Computed values

We ran DFT (PBE) on Co$_2$Ni$_3$Si$_{10}$ (I4/mmm) ((001)-plane biaxial strain: -1.5%) and found that its density of states N(E) averaged over approximately E$_F$ ± 0.4 eV is 0.171 states/eV per atom, its energy relative to the unstrained structure is 3.849 meV/atom and its avg. in-plane stress (+ = tension) is -3.180 GPa.

We ran DFT (PBEsol) on InAlAsSb (Pm) and found that its average volume per atom is 28.6 Å³ per atom.

We ran DFT (PBE) on Ga$_3$AlN$_4$ (Pmc2$_1$) and found that its calculated E$_g$ (direct) is 2.222 eV. As measured, Ga3AlN4 (alloy, P63mc) has a band gap of 3.95 eV (film, 106 nm, 300 K, spectroscopic ellipsometry).

We ran PBE+D3(BJ) on TlGaSeTe (R3m) and found that its formation energy is -0.18 eV per atom.

When TaWS$_2$Se$_2$ (P$\bar{6}$m2) is calculated with optB88-vdW, the calculated bandgap energy is 0.00 eV.

We ran DFT (PBE) on B2 FeAl ((001)-plane biaxial strain: +0.8%) (remark: without LO-TO splitting) and found that its maximum zone-center phonon frequency (no LO-TO splitting) is 343 cm⁻¹.

When BN (P-6m2) (-1.5% uniaxial strain along [11-20]) is calculated with DFT-LDA, the wavenumber of the lowest-lying optical phonon at the Brillouin zone centre (negative if imaginary) is 29.13 cm⁻¹.

We ran DFT (PBEsol) on HfTaZrN$_3$ (P3m1) and found that its density of states N(E) averaged over approximately E$_F$ ± 0.2 eV is 0.355 states/eV per atom.

When ScRuB (P$\bar{6}$2m) is calculated with PET-MAD-S 1.6 (machine-learned potential), the Voigt–Reuss–Hill shear modulus is 96.24 GPa, the Young's modulus (Voigt–Reuss–Hill average) is 245.0 GPa, the elastic stiffness coefficient c$_{11}$ is 285.4 GPa, the elastic stiffness coefficient c$_{12}$ is 149.8 GPa, the elastic stiffness coefficient c$_{13}$ is 93.36 GPa and the elastic stiffness coefficient c$_{33}$ is 376.9 GPa.

We ran DFT (PBE) on a sheet of GeSe (-2% biaxial strain in its plane) (remark: doubtful: the k-points may have missed a band edge, or a crossing of bands) and found that its calculated E$_g$ (direct) is 0.863 eV.

When Fe$_4$SiO$_7$ (P3) is calculated with r2SCAN meta-GGA, the maximum local spin moment is 3.970 μB.

When V5Fe3CoSb4 (R3m) is calculated with DFT (PBE), the magnetization M is 0.00 μB/atom.

When Mo$_4$S$_3$Se$_4$Te (Cm) (+0.8% strain applied along the [010] axis) is calculated with PET-MAD-S 1.6+D3(BJ) (machine-learned potential), the energy relative to the unstrained structure is 0.689 meV/atom and the σ$_{uniaxial}$ (tensile > 0) is 1.321 GPa.

When Al$_2$NbSbO$_8$ (Cm) is calculated with DFT (PBEsol), the formation energy is -2.46 eV per atom.

When simple cubic Sn is calculated with WC, the ⟨v$_F$⟩ is 13.32 10⁵ m/s.

We ran DFT (PBEsol) on CoMnNi (P3m1) (lattice parameters set to CoPtNi values) and found that its ⟨v$_F$⟩ is 1.810 10⁵ m/s, its ħω_p (directional average) is 4.588 eV, its intraband plasma frequency ω$_p$ (E ∥ ab) is 4.733 eV, its c-axis Drude plasma frequency is 4.284 eV, its direction-averaged ρλ is 8.484 10⁻¹⁶ Ω m² and its basal-plane ρλ is 7.482 10⁻¹⁶ Ω m².